First-principles data

crystal  space group  case  theory  remark  result  measured
WAu2Ni2  C2/m  -  LDA  -  density of states within about 0.2 eV of the Fermi energy 0.425 states/eV per atom  -
Ti6TlInN2  P4/mmm  -  TPSS  doubtful: the average over energy may be far from the value at the Fermi level itself, and can even change the other way  density of states within about 0.2 eV of the Fermi energy 0.988 states/eV per atom  -
TiFeCo4  F-43m  -  r2SCAN-L  doubtful  density of states within about 0.2 eV of the Fermi energy 1.040 states/eV per atom; spin polarization around the Fermi energy -66.70 %; maximum spin magnetic moment on a single atom 2.861 Bohr magnetons  -
1T-SiTe2  P-3m1  -2.4% uniaxial strain along [1-100]  r2SCAN+D3(BJ)  -  density of states within about 0.2 eV of the Fermi energy 0.367 states/eV per atom; Fermi velocity averaged over the Fermi surface 5.383 10⁵ m/s; total energy per atom referenced to zero strain 2.446 meV atom⁻¹; uniaxial stress σ (positive in tension) -1.090 GPa  -
Cs3RuO4  I4/mmm  -  WC  -  density of states within about 0.2 eV of the Fermi energy 0.657 states/eV per atom; spin polarization around the Fermi energy 99.40 %; maximum spin magnetic moment on a single atom 0.425 Bohr magnetons  -
TaNiGa  P-62m  -1% biaxial strain in the (0001) plane  r2SCAN  -  density of states within about 0.2 eV of the Fermi energy 0.386 states/eV per atom; total energy per atom referenced to zero strain 2.013 meV atom⁻¹; average in-plane normal stress (+ tensile, − compressive) -2.446 GPa  -
TaRuCoGa  F-43m  -1% biaxial strain in the (111) plane  HISS  -  density of states within about 0.2 eV of the Fermi energy 0.229 states/eV per atom; spin polarization around the Fermi energy 99.99 %; maximum spin magnetic moment on a single atom 1.557 Bohr magnetons  -
Sn2Te2Se  Cmc2_1  -2.25% uniaxial strain along [100], other dimensions held  PBEsol  -  density of states within about 0.2 eV of the Fermi energy 0.471 states/eV per atom; total energy per atom referenced to zero strain 2.778 meV atom⁻¹; uniaxial stress σ (positive in tension) -1.440 GPa  -
CrS (chromium(II) sulfide)  P6_3/mmc  on the lattice of CrSe  PBEsol  -  density of states within about 0.2 eV of the Fermi energy 0.738 states/eV per atom; spin polarization around the Fermi energy 48.71 %; maximum spin magnetic moment on a single atom 3.390 Bohr magnetons; MCA energy (positive for easy-axis anisotropy) -0.057 meV atom⁻¹; magnetocrystalline anisotropy energy density (positive for an easy axis) -0.531 MJ/m³; orbital magnetic moment μL of the most magnetic species -0.022 Bohr magnetons  unstrained CrS (monoclinic, C2/c): ordered moment = 3.4 μB (for Cr, neutron diffraction)
CuAl2-type diiron boride  -  -  LAK  -  density of states within about 0.2 eV of the Fermi energy 0.439 states/eV per atom; spin polarization around the Fermi energy -45.54 %; maximum spin magnetic moment on a single atom 2.578 Bohr magnetons  ordered moment = 1.9 μB (tetragonal CuAl2-type, for Fe)
Ag3Bi2  C2/m  on the lattice of Ag3In2  HSE06  -  density of states within about 0.2 eV of the Fermi energy 0.354 states/eV per atom  -
Mg2Ge  P-62m  -  PBEsol  -  density of states within about 0.2 eV of the Fermi energy 0.241 states/eV per atom; total energy with respect to the Fm-3m structure 42.84 meV atom⁻¹  -